First-principles data

Au₂IrCa₈ in No. 8 was studied in r2SCAN meta-GGA, where its DOS(EF) equals 0.51 per eV per atom.

Within r2SCAN meta-GGA, half-Heusler FeTaSb is found to have a B/G ratio of 1.92, a speed of longitudinal sound waves of 5.28 km s⁻¹, a transverse elastic wave velocity vt of 2.93 km s⁻¹, an average acoustic velocity of 3.26 km s⁻¹, a TD of 376 K and a minimum lattice contribution to the thermal conductivity of 0.93 W m⁻¹ K⁻¹. When FeTaSb (F-43m) is measured, the mean speed of sound is 2.907 km/s (polycrystal, 300 K, ultrasonic pulse-echo).

Au₉Zr in No. 12 was studied in r2SCAN meta-GGA, where its Zr-site Vzz equals 2.76 ×10²¹ V/m², its asymmetry parameter of the electric field gradient at Zr equals 0.81, its Zr quadrupolar coupling magnitude equals 11.7 MHz and its highest zero-field quadrupole resonance frequency of the Zr nuclei equals 3.20 MHz.

Within r2SCAN meta-GGA, NaMnC₃N₃ in No. 148 is found to have an avg. Bader charge (Na) of 0.90 e, an avg. Bader charge (Mn) of 1.44 e, an avg. Bader charge (C) of 0.80 e and an avg. Bader charge (N) of -1.58 e.

Fe₃Mn₃MgP₄ in No. 187 was studied in r2SCAN meta-GGA, where its magnetization M equals 1.00 μB/atom.

SnBe₂Sr₂O₆ in No. 166 was studied in r2SCAN meta-GGA, where its distance between the nearest beryllium and oxygen atoms equals 1.53 Å, its distance between the nearest tin and oxygen atoms equals 2.05 Å and its distance between the nearest strontium and oxygen atoms equals 2.68 Å.

Within r2SCAN meta-GGA, WSr₃N₄ in No. 15 is found to have an E_above_hull of 0.0 meV per atom, a cohesive energy of 5.25 eV/atom, a D_calc of 5.51 g/cc and a formation energy with SOC of -1.177 eV/atom.

Within r2SCAN meta-GGA, RuWB₄ in No. 187 is found to have an absorption cross section per unit volume of a small sphere in water from 400 to 700 nm of 11 μm²/μm³ and an absorption cross section per unit volume of a small sphere in water from 700 to 1350 nm of 6.6 μm²/μm³.

Within r2SCAN meta-GGA, U3O8(OH)2 in P-1 is found to have a hole effective mass at 18° from [11̄0] of 3.4 m₀, a hole effective mass at 16° from [111̄] of 4.5 m₀ and a mh* (20° from c) of 8.2 m₀.

UFr₃Cl₆ in No. 14 was studied in r2SCAN+U, where its distance between the nearest uranium and chlorine atoms equals 2.77 Å and its distance between the nearest francium and chlorine atoms equals 3.47 Å.

TlCaTeI in R3m was studied in r2SCAN meta-GGA, where its bandgap (r2SCAN, SOC not included) equals 2.35 eV.

InPd₃Mg₂ in No. 164 was studied in r2SCAN meta-GGA, where its DOS(EF) equals 0.34 per eV per atom.

SrMgAu4Sn2 in R-3m was studied in r2SCAN meta-GGA, where its average Bader volume of Sr equals 19.4 Å^3, its average Bader volume of Mg equals 5.6 Å^3, its average Bader volume of Au equals 27.2 Å^3 and its average Bader volume of Sn equals 22.8 Å^3.

Within r2SCAN+rVV10, C₂H₆Cl₃O₂Ta in No. 2 is found to have a theoretical electronic band gap of 3.53 eV.

MnZnY₂O₆ in No. 14 was studied in r2SCAN+U, where its me* along b equals 1.6 m₀, its electron effective mass at 4° from c* equals 2.0 m₀ and its electron effective mass at 4° from the a axis equals 2.8 m₀.

Within r2SCAN+rVV10, BiSb₇ in No. 6 is found to have a cell volume per atom of 31.4 Å³ per atom.

Within r2SCAN meta-GGA, CsCmMo₂O₈ in No. 49 is found to have a Cs 5p electron count per atom (filled states) of 6.0, an occupied Cs 5p band centre relative to the VBM of -6.45 eV, a number of electrons in occupied 6d states per curium atom of 1.1, a center of gravity of occupied Cm 6d states relative to the valence band edge Ev of -3.45 eV, a number of electrons in occupied 5f states per curium atom of 7.1 and a center of gravity of occupied Cm 5f states relative to the valence band edge Ev of -0.50 eV.

Within HSE06 hybrid DFT, Zn₄LiAs₃ in No. 166 is found to have a theoretical direct gap Eg^dir of 0.95 eV and a bandgap calculated with spin–orbit coupling (SOC) of 0.61 eV.

Within r2SCAN meta-GGA, Cu₄Zr₂YSi₄ in No. 71 is found to have a 11 component of the elastic stiffness tensor in Voigt notation of 255 GPa, a 12 component of the elastic stiffness tensor in Voigt notation of 102 GPa, a 13 component of the elastic stiffness tensor in Voigt notation of 77.3 GPa, a 22 component of the elastic stiffness tensor in Voigt notation of 228 GPa, a 23 component of the elastic stiffness tensor in Voigt notation of 69.1 GPa and a 33 component of the elastic stiffness tensor in Voigt notation of 281 GPa.

Within r2SCAN meta-GGA, Sc₃TlK₂F₁₂ in No. 166 is found to have an E_above_hull of 50 meV per atom, a cohesive energy of 5.19 eV/atom, a D_calc of 3.33 g/cc and a formation energy with SOC of -3.709 eV/atom.

PdNi₂Te₂ in No. 15 was studied in r2SCAN meta-GGA, where its cell volume per atom equals 17.9 Å³ per atom.

Mg₂BiTlO₆ in No. 146 was studied in r2SCAN meta-GGA, where its density-of-states mass of conduction electrons equals 0.31 m₀, its effective density of states for electrons at T = 300 K equals 4.3e+18 cm⁻³, its CB1–CB2 separation equals 2.81 eV, its effective mass of a hole (m*h) equals 3.3 m₀, its mh* (DOS) equals 6.1 m₀ and its Nv at 300 K equals 3.7e+20 cm⁻³.

Within r2SCAN+U, WMnCuO₆ in No. 102 is found to have a Cu 3d electron count per atom (filled states) of 9.1, an occupied Cu 3d band centre relative to the VBM of -3.75 eV, a Mn 3d electron count per atom (filled states) of 4.8, an occupied Mn 3d band centre relative to the VBM of -4.57 eV, a W 5d electron count per atom (filled states) of 3.0 and an occupied W 5d band centre relative to the VBM of -5.09 eV.

Within r2SCAN+rVV10, Tb₂PrK₃Te₆ in No. 12 is found to have a density-of-states mass of conduction electrons of 1.3 m₀, an effective density of states for electrons at T = 300 K of 3.8e+19 cm⁻³, a CB1–CB2 separation of 0.23 eV, an effective mass of a hole (m*h) of 0.53 m₀, a mh* (DOS) of 0.99 m₀ and a Nv at 300 K of 2.5e+19 cm⁻³.